tetragonal SiO2 (100) surface [I4_1/amd], 3.5 Å thick layer by DFT (PBEsol) => theoretical band gap 4.96 eV; vs experimental value: bulk SiO2 (amorphous, fused silica): band gap 9.0 eV (298 K)
CuPt-ordered InAlP2 [R3m], (11-20) surface, 8.1 Å film by LAK => theoretical band gap 2.06 eV; vs experimental value: In0.5Al0.5P (zincblende random alloy, F-43m): smallest direct gap 2.6 eV (film, low-temperature optical absorption)
rock-salt AgCl (001) surface [Fm-3m], 16.3 Å thick layer by PBE0@PBE => theoretical band gap 3.22 eV; vs experimental value: bulk AgCl (rock-salt, Fm-3m): band gap 3.2 eV (300 K, indirect)
rhombohedral In4TeSeS2 [R3m], bismuth at the tellurium position (Bi_Te), 1 of 4 replaced by PBE+D3(BJ) (remark: doubtful: the moment doesn't fit the electron count, so bands are partly filled on this k-mesh) => net magnetic moment of the simulation cell (spin only) 0.631 μ_B, highest spin moment of any atom 0.174 μ_B
Co7Cu3 [Amm2], Ni substituting for Co (site 6 of 7), 14.3% Ni by DFT (r2SCAN) => D(E) averaged from about 0.4 eV below to about 0.4 eV above EF 0.752 states/eV per atom, spin polarization ratio near the Fermi energy -62.04 %, net magnetic moment of the simulation cell (spin only) 11.32 μ_B, highest spin moment of any atom 1.966 μ_B
monoclinic Al8GeP7 [Cm], closely spaced impurity pair by rVV10 (remark: doubtful: it includes the strain energy of another functional's geometry) => E_int of the pair (< 0 for attraction) -0.644 eV
alpha-CdSO4 [Pmn21] by HSE06@PBE => theoretical largest energy gap near the Fermi level 5.212 eV, theoretical E_LUMO − E_HOMO 5.212 eV
orthorhombic NaSbSeTe [Pmn2_1], two-dimensional (2D) nanosheet, 1L by PBE+D3(BJ) => heat of formation -0.47 eV/atom
cubic AlN (110) surface [F-43m], 12.4 Å thick layer by DFT (r2SCAN) => theoretical smallest direct gap 3.556 eV; vs experimental value: AlN (F-43m): smallest direct gap 5.93 eV (film, spectroscopic ellipsometry)
cubic MgCd3O4 [Pm-3m] by MACE-MPA-0 (machine-learned potential) (remark: doubtful: the cell and its end members may not have kept one structure) => mixing energy relative to CdO and MgO in the Fm-3m structure 85.46 meV/atom
cubic Ca4Te3Se [Pm-3m] by DFT (PBEsol) => unit cell dimension a 6.206 Å
rhombohedral HfGeSi4N8 [R3m] by DFT (PBEsol) (remark: doubtful: it includes the strain energy of another functional's geometry) => mixing energy relative to GeSi2N4 and HfSi2N4 in the R3m structure 40.81 meV/atom
HfVO4 [P21] by PBEsol+U => highest spin moment of any atom 1.034 μ_B
rhombohedral CoAl [R-3m] by DFT (r2SCAN) => D(E) averaged from about 0.2 eV below to about 0.2 eV above EF 0.775 states/eV per atom, mean magnitude of the group velocity on the Fermi surface 3.274 10⁵ m/s, spin polarization ratio near the Fermi energy -62.29 %, highest spin moment of any atom 1.171 μ_B
orthorhombic YTaGa2As2 [F222] by DFT (PBEsol) => unit cell dimension a 5.216 Å, unit cell dimension b 8.944 Å, unit-cell parameter c 9.170 Å, mass density 8.681 g/cm³, average nearest-neighbor distance ⟨dNN⟩ 2.727 Å, average distance between Y and its 10 nearest neighbours 2.900 Å
orthorhombic HfSnS4 (110) surface [Imma], 5.1 Å thick layer by PBE0@PBE => IP 7.04 eV
rhombohedral In2PSb (11-20) surface [R-3m], 6.0 Å thick layer by DFT (PBEsol) => workfunction 4.16 eV
monoclinic Hg2ZnTeS2 [Cm] by DFT (r2SCAN) => unit cell dimension a 7.361 Å, unit cell dimension b 12.50 Å, unit-cell parameter c 4.246 Å
orthorhombic SnSiO4 (100) surface [Pmn2_1], 5.9 Å thick layer by PET-MAD-S 1.6 (machine-learned potential) => surface energy per unit area 0.87 J/m2
tetragonal W2MoSi6 (110) surface [I4/mmm], 4.5 Å thick layer by DFT (r2SCAN) (remark: doubtful: it includes the strain energy of another functional's geometry) => surface energy per unit area 2.32 J/m2
akimotoite (MgSiO3) [R-3], (10-11) surface, 3.9 Å film by DFT-LDA => IP 5.56 eV
tetragonal AuBr [P4_2/ncm] by PBE+D3(BJ) => direction-averaged hole mass mh (harmonic mean) 0.690 m_0
damiaoite (PtIn2), (110) surface, 6.8 Å thick layer by DFT (PBEsol) => D(E) averaged from about 0.2 eV below to about 0.2 eV above EF 0.655 states/eV per atom
YSc [P-6m2] by DFT (PBEsol) => D(E) averaged from about 0.2 eV below to about 0.2 eV above EF 1.960 states/eV per atom, mean magnitude of the group velocity on the Fermi surface 2.359 10⁵ m/s
PbCdSTe [R3m] by DFT (PBEsol) (remark: doubtful: it includes the strain energy of another functional's geometry) => heat of formation -0.38 eV/atom
orthorhombic IrPtO4 [Pmmm] by DFT (PBE) => mass density 11.22 g/cm³, average nearest-neighbor distance ⟨dNN⟩ 1.991 Å, unit cell dimension a 3.213 Å, unit cell dimension b 6.440 Å, unit-cell parameter c 6.457 Å, average distance between Ir and its 6 nearest neighbours 2.009 Å
Bi4S3Te3, arsenic at the sulfur position (As_S) (3-fold site) in a sheet, 1 of 6 replaced by HSEsol (remark: doubtful: the moment doesn't fit the electron count, so bands are partly filled on this k-mesh) => theoretical largest energy gap near the Fermi level 0.954 eV, theoretical E_LUMO − E_HOMO 0.000 eV, net magnetic moment of the simulation cell (spin only) 0.513 μ_B, highest spin moment of any atom 0.090 μ_B
Sc3AlN4 [Pm-3m], neutral O interstitial, 32-atom cell, from the pure elements by MACE-MPA-0+D3(BJ) (machine-learned potential) => energy of formation 0.38 eV
L10 NiFe [P4/mmm], (101) surface, 12.1 Å film by DFT (PBEsol) => magnetization M 1.62 μB per atom
rhombohedral MgSnAs2 [R3m] by MACE-MPA-0 (machine-learned potential) => heat of formation -0.27 eV/atom
trigonal TiMoAlC [P-3m1] by DFT (r2SCAN) => D(E) averaged from about 0.2 eV below to about 0.2 eV above EF 0.287 states/eV per atom
monoclinic Mg3CdMn2O6 [Cm] by DFT (PBEsol) => V/N 12.9 Å³/atom